DFT results

With r2SCAN meta-GGA, we obtain for La4Ga3 (space group R-3, #148) an elastic constant C33 of 36.17 GPa, an elastic constant C44 of 12.25 GPa, a Poisson's ratio (Hill average) of 0.371, a longitudinal speed of sound in a polycrystal of 2.946 km/s, a transverse speed of sound in a polycrystal of 1.336 km/s and an elastic Debye temperature of 147.7 K.
Calculations on TiTa4Re5 (space group P4/mmm) with r2SCAN meta-GGA (remark: doubtful) yield an elastic constant C33 of 493.9 GPa.
Experiment gives LaRhAl4Si2 (P4/mmm) a Debye temperature of 391 K (calorimetric, T^3 term of the heat capacity below 7 K). With DFT (PBEsol), we obtain for LaRhAl4Si2 (space group P4/mmm, #123) an elastic constant C33 of 184.1 GPa, an elastic constant C44 of 69.12 GPa, a Poisson's ratio (Hill average) of 0.286, a longitudinal speed of sound in a polycrystal of 6.146 km/s, a transverse speed of sound in a polycrystal of 3.363 km/s and an elastic Debye temperature of 427.1 K.
Calculations on Ba2SH2 (space group I4/mmm, #139) with DFT (PBEsol) yield an elastic constant C33 of 77.38 GPa, an elastic constant C44 of 12.89 GPa, a median energy of the optical transitions of 5.706 eV, a Poisson's ratio (Hill average) of 0.305, a longitudinal speed of sound in a polycrystal of 3.730 km/s and a transverse speed of sound in a polycrystal of 1.977 km/s.